Calculated properties

monoclinic Ni3Sn4 (space group C2/m, monoclinic)
functional: GGA-PBE
energy of formation: -0.23 eV/atom
experiment: formation enthalpy = -177.3 kJ/mol